Calculated properties

Calculations on AlCr2 (I4/mmm) with DFT-r2SCAN yield a volume of 13.4 Å³ per atom.

With DFT-r2SCAN, we obtain for NdMnSiH (P4/nmm) (remark: 4f levels left out) a theoretical band gap of 0.00 eV.

Calculations on TlRuMn2Te (P4/nmm) with DFT-r2SCAN yield a strain at the best match to Fe(001) that keeps its symmetry of 1.5 %, a smallest cell that fits Fe(001) within 2% of 16 Å² and a strain at the best simple match to Fe(001) of 1.5 %.

Calculations on Co2NiMg2Se5 (P-4m2) (transition: Néel) with PBE disordered spins, mean field yield a mean-field Néel temperature from disordered spins of 292 K.

Calculations on TlRu2Mn4Te2 (I4/mmm) with DFT-r2SCAN yield a net moment of 0.00 μB per atom.

With DFT-r2SCAN, we obtain for MnNdSiF (P4/nmm) a density of 5.88 g/cm³, an energy above competing phases of 43 meV/atom and a states at Fermi level of 0.08 per eV per atom.

Calculations on Fe2LaBaO5 (P4/mmm) with DFT-r2SCAN yield a volume of 13.4 Å³ per atom.

Calculations on Cr2NdAsO (I4_1/amd) with BEEF-vdW (remark: 4f moments left out) yield a net moment of 0.00 μB per atom.

With DFT-r2SCAN, we obtain for ThMnSiO (P4/nmm) a largest atomic moment of 3.55 μB, a magnetisation of 0.00 T, a size of the spin polarisation at Fermi level of 0.0 % and a lead of parallel spins over the best other order of -247 meV per magnetic atom.

Calculations on Fe2Co5Cs3Se10 (I-4m2) with DFT-r2SCAN yield an energy of formation of -0.59 eV per atom.

With r²SCAN+U, we obtain for cubic MnRbCl3 a net moment of 0.00 μB per atom.

With r²SCAN+U, we obtain for pyrochlore FeF3 a theoretical band gap of 3.59 eV.

With DFT-r2SCAN, we obtain for Ni2In-type GaNiMn a largest atomic moment of 3.76 μB, a magnetisation of 1.19 T, a size of the spin polarisation at Fermi level of 3 % and a lead of parallel spins over the best other order of 32 meV per magnetic atom.

With r²SCAN+U, we obtain for trirutile Fe2TeO6 an energy of formation of -1.51 eV per atom.

Calculations on CrFeLaO6 (P312) with DFT-r2SCAN yield a largest atomic moment of 2.11 μB and a magnetisation of 0.11 T.

Calculations on AcCrO3 (Pm-3m) with r²SCAN+U yield a largest atomic moment of 2.36 μB, a magnetisation of 0.00 T and a lead of parallel spins over the best other order of -113 meV per magnetic atom.

Calculations on Al2BaO4 (I-4) with DFT-HSE06 yield a theoretical least direct gap of 5.86 eV. Measurements on Al2BaO4 (P63) find an optical gap of 6.5 eV (roughly, at 10 K, by ultraviolet excitation spectroscopy, on a powder).

With DFT-r2SCAN, we obtain for BaGdFe2O5 (P4/mmm) a volume of 12.8 Å³ per atom. In experiments on BaGdFe2O5 (Pmma), the volume is 13.10 Å³/atom (diffraction).

With r²SCAN+U, we obtain for AlFe3O6 (R32) a net moment of 0.00 μB per atom.

Calculations on YFe2B2 (I4/mmm) with DFT-r2SCAN yield a density of 6.19 g/cm³, a cohesive energy of 5.51 eV/atom and a states at Fermi level of 0.33 per eV per atom.

Calculations on Fe2RbF7 (I4/mmm) with r²SCAN+U yield a net moment of 0.00 μB per atom.

Calculations on Co5Si2 (R-3m) with DFT-PBE yield a density of 7.68 g/cm³, an energy above competing phases of 94 meV/atom, a cohesive energy of 5.17 eV/atom and a states at Fermi level of 0.89 per eV per atom.

With DFT-PBEsol, we obtain for MnBe (Pm-3m) (compare: mixture) a volume in PBEsol of 9.60 Å³ per atom, a formation energy in PBEsol of -0.029 eV per atom and a largest moment on an atom in PBEsol of 2.25 μB.

With PBEsol+U+V, we obtain for MnCs2Cl5 (P4/mmm) (element: Mn) a mean U by linear response of 5.82 eV, a mean V to the ligands by linear response of 0.24 eV and a d share of the valence-band top by PBEsol+U+V of 3 %.

Calculations on AlBa2F7 (P4_2/m) with DFT-HSE06 yield a theoretical band gap of 8.64 eV.

With DFT-r2SCAN, we obtain for 9R hexagonal perovskite CoCsF3 a largest atomic moment of 2.62 μB, a magnetisation of 0.00 T and a lead of parallel spins over the best other order of -14 meV per magnetic atom.

Calculations on Al2SrBaO5 (P4/mmm) with DFT-r2SCAN yield a volume of 12.5 Å³ per atom.

Calculations on CoCuKS2 (I-4m2) with DFT-r2SCAN yield a volume of 19.6 Å³ per atom.

With DFT-r2SCAN, we obtain for Co9S8 (Fm-3m) a volume of 13.5 Å³ per atom. When Co9S8 (Fm-3m) is measured, the volume is 14.39 Å³/atom (diffraction).

With DFT-r2SCAN, we obtain for CrNi3Cu2Al4 (P4/mmm) a density of 6.27 g/cm³, an energy above competing phases of 42 meV/atom, a cohesive energy of 4.40 eV/atom and a states at Fermi level of 0.32 per eV per atom.

With DFT-r2SCAN, we obtain for zinc-blende MnSe (F-43m) a net moment of 0.00 μB per atom.

With DFT-r2SCAN, we obtain for Mn2Y2O3Se2 (I4/mmm) a volume of 16.6 Å³ per atom.